At the PBE0 level, CsHS [I4mm] shows a calculated smallest direct gap of 4.684 eV.

According to GGA-PBEsol, TaIrAl [P-62m] has a stiffness matrix element C33 of 378.2 GPa, a stiffness matrix element C44 of 109.0 GPa, a Poisson's ratio (Voigt–Reuss–Hill average) of 0.304, a polycrystalline longitudinal sound velocity of 5.106 km/s, a speed of sound (shear waves, polycrystal) of 2.708 km/s and a Debye temperature derived from elastic moduli of 362.5 K.

According to LAK, ScZrTi2Bi2 [I4mm] (remark: doubtful: it includes the strain energy of another functional's geometry) has an E_form of -0.22 eV per atom.

At the WC level, Y3CuZn2 [P-3m1] shows a density of electronic states g(E) within roughly 0.2 eV on either side of the Fermi level of 1.036 states/eV per atom.

At the GFN1-xTB (tight binding) level, ordered Si2.5Ge1.5C [R3m] (at 6 GPa) shows an atomic volume of 17.0 Å^3/atom.

At the r2SCAN+SOC level, BaAu2GaGe [I-4m2] (-0.75% biaxial strain in the (110) plane) shows an atomic volume of 22.9 Å^3/atom.

Measurements on unstrained SiC (cubic, F-43m) find a band gap of 2.39 eV (300 K). According to HSE06 hybrid DFT, zinc-blende silicon carbide (+1.5% biaxial strain in the (111) plane) has a calculated band-gap energy of 2.14 eV.

According to HSE06 hybrid DFT, MgZnHg4Se4Te2 [Cm] (at 4 GPa) has a calculated band-gap energy of 0.88 eV.

At the GGA-PBEsol level, VW2 [I4/mmm] (remark: without LO-TO splitting) shows a maximum zone-center phonon frequency (no LO-TO splitting) of 308 cm-1.

Experiment gives unstrained GaN (P63mc) a volume of 11.52 Å³/atom (diffraction). At the GFN1-xTB (tight binding) level, wurtzite GaN [P63mc] (+1.2% uniaxial strain along [1-100]) shows an atomic volume of 13.0 Å^3/atom.

According to r2SCAN meta-GGA, LaAuO2 [R-3m] has a calculated band-gap energy of 2.86 eV.

According to optB88-vdW, WSeTe [Pm] has a calculated band-gap energy of 1.06 eV.

According to r2SCAN meta-GGA, LaGa2 [P6/mmm] has a density of electronic states g(E) within roughly 0.2 eV on either side of the Fermi level of 0.457 states/eV per atom, an avg. Fermi velocity vF of 5.207 10⁵ m/s, an intraband plasma frequency ωp (isotropic average) of 3.845 eV, an intraband plasma frequency ωp (E ∥ ab) of 4.077 eV, a c-axis Drude plasma frequency of 3.333 eV and a mean ρ0 × λ over crystal directions of 18.70 10⁻¹⁶ Ω m².

At the DFT-LDA level, AlSiTe3 [C2/m] shows an atomic volume of 28.1 Å^3/atom.

At the N12 level, In2AlAsSb2 [P3m1] shows a lowest zone-centre optic mode frequency (negative when imaginary) of 26.20 cm-1.

At the GFN1-xTB (tight binding) level, Ga3AlP3Sb [R3m] shows a GH of 21.12 GPa, an aggregate Young's modulus Y (VRH) of 57.26 GPa, a stiffness matrix element C11 of 99.10 GPa, a stiffness matrix element C12 of 62.53 GPa, a stiffness matrix element C13 of 36.10 GPa and a stiffness matrix element C33 of 128.7 GPa.